Simulation summary

PbFCl-type LaOI in P4/nmm
functional: HSE06@PBE
computed energy band gap: 5.4 eV
experiment: band gap 4.82 eV (powder, diffuse reflectance)

InGaS2, two-dimensional (2D) nanosheet
functional: hybrid DFT (HSE06)
computed energy band gap: 3.1 eV

hexagonal CdTe, -1% biaxial strain in the (11-20) plane
functional: DFT (PBEsol)
energy difference ΔE with respect to the unstrained lattice: 1.500 meV/atom
mean in-plane stress (negative in compression): -0.609 GPa

SiSn in No. 216
functional: DFT (LDA)
computed Eg^dir: 0.481 eV